Calculated properties

[HSE] Y4AsP2Te (Cmmm, no. 65), same cell size and shape as Sc4AsP2Te: calculated band gap = 0.00 eV
[r²SCAN] corundum-type In2O3 (R-3c), -1.5% biaxial strain in the (11-20) plane: calculated band gap = 1.87 eV; vs measured: unstrained In2O3 (rhombohedral (corundum-type), from the matched diffraction card and hexagonal indexing, R-3c): optical gap = 3.08 eV (powder, UV-visible absorption)
[PET-MAD-S 1.6 (machine-learned potential)] CuPt4 (I4/m), -1.6% biaxial strain in the (001) plane (remark: without LO-TO splitting): ω_max(Γ) = 188 cm^-1
[PBEsol+DMFT] MoFe5Ge2 (P-4m2, no. 115): maximum PM-phase persistent d-shell moment = 1.748 μ_B, instantaneous d-shell moment (maximum over sites) = 2.335 μ_B
[LDA] AuAg2Cs3Cl6 (C2/m, no. 12) (remark: doubtful: it includes the strain energy of another functional's geometry): formation energy = -1.18 eV per atom
[GGA-PBEsol] ZnCoSr2O2Se2 (P3m1, no. 156), uniaxial [11-20] strain of -1.5% (remark: not the ground state; doubtful: the k-mesh, or the interpolation on it, may be too coarse): largest local spin magnetic moment μ_spin = 2.107 μ_B
[vdW-DF-cx] Ti2VAu (Ama2): calculated band gap = 0.00 eV
[optB86b-vdW] CoRh3 (Pm-3m, no. 221): softest optical mode frequency at q = 0 (negative if unstable) = 148.3 cm^-1
[r²SCAN] ZrIrPtAu (Pmmm) (remark: without LO-TO splitting): ω_max(Γ) = 185 cm^-1
[r2SCAN+SOC] Rh6TiV (P4/mmm, no. 123): average volume per atom = 13.7 Å3/atom
[Stillinger-Weber (force field)] cinnabar-type CdTe (P3121), +0.5% uniaxial strain along [1-100]: softest optical mode frequency at q = 0 (negative if unstable) = 15.74 cm^-1
[HSE] ZnHgSe2 (P63mc, no. 186): calculated band gap = 0.73 eV
[HSE] IrBaNaH6 (F-43m, no. 216): calculated lowest direct band-gap energy E_dir = 4.513 eV
[rSCAN] GaNaAs (C2/m, no. 12), shear strain of +2.25% between the [001] and [010] directions: calculated band gap = 0.41 eV
[r²SCAN] BaRhIrAl2 (I-4m2), on the lattice of BaRhIrSn2: mean distance to the closest neighbouring atom = 2.704 Å, mean bond length between the Al site and its 4 nearest neighbours = 2.444 Å
[HSE] YMnSi (P4/nmm): D(E) averaged from about 0.2 eV below to about 0.2 eV above E_F = 0.306 states/eV per atom, spin polarization near the Fermi level = -60.56 %, largest local spin magnetic moment μ_spin = 4.212 μ_B
[PBEsol+DMFT] AlB2-type MnB2 (P6/mmm, no. 191), uniaxial [1-100] strain of +0.75%: maximum PM-phase persistent d-shell moment = 1.818 μ_B, instantaneous d-shell moment (maximum over sites) = 2.502 μ_B
[r2SCAN+D3(BJ)-ATM] K2AlGaTe4 (I-42m): electron effective mass m* = 0.33 m_0
[mBJ] Mg3LiRbO4 (Cm, no. 8): calculated lowest direct band-gap energy E_dir = 5.621 eV
[HSE] Y2GeMoO8 (I-4, no. 82): softest optical mode frequency at q = 0 (negative if unstable) = 94.66 cm^-1
[SevenNet-0+D3(BJ) (machine-learned potential)] Ge3Ga3Sb3SeS2 (P31m, no. 157): K_0 = 48 GPa
[GGA-PBEsol] Ga2HgSe2 (R-3m, no. 166) (remark: doubtful: it relaxed to a cell whose proportions differ from the given one's by over 8%): second-order elastic constant C13 = 8.11 GPa, second-order elastic constant C33 = 20.14 GPa, second-order elastic constant C44 = 4.10 GPa, Poisson's ratio (Voigt–Reuss–Hill average) = 0.277
[GGA-PBEsol] InMgZr2 (Pmmm, no. 47), same cell size and shape as Zr2ZnIn: D(E) averaged from about 0.2 eV below to about 0.2 eV above E_F = 0.772 states/eV per atom, ⟨v_F⟩ = 3.145 10⁵ m/s, direction-averaged Drude plasma frequency = 3.952 eV, ρ_0λ averaged over transport directions = 13.53 10⁻¹⁶ Ω m²
[GGA-PBEsol] AgSrSCl (P4/nmm, no. 129): average volume per atom = 22.0 Å3/atom